Calculated properties

AcGa2 [P6/mmm] by r²SCAN+rVV10 => volume 25.7 Å³/atom
Cs2GeTe2S [P-1] by r²SCAN+rVV10 => volume 39.7 Å³/atom
TaVC2 [P63/mmc] by r²SCAN => volume 10.0 Å³/atom
LiYCl4 [P2/c] by r²SCAN+rVV10 => volume 21.6 Å³/atom
TeO2 [P-421m] by r²SCAN => volume 17.6 Å³/atom; vs measured: TeO2 (P41212): volume = 14.70 Å³/atom (diffraction)
ZnSiAs2 [Pna21] by r²SCAN => volume 21.5 Å³/atom
layered α-LiAlO2 by r²SCANh => volume 7.9 Å³/atom; vs measured: LiAlO2 (P41212): volume = 10.43 Å³/atom (345 K, diffraction)
ScCrO3 [Pnma] by r²SCAN+U => volume 10.0 Å³/atom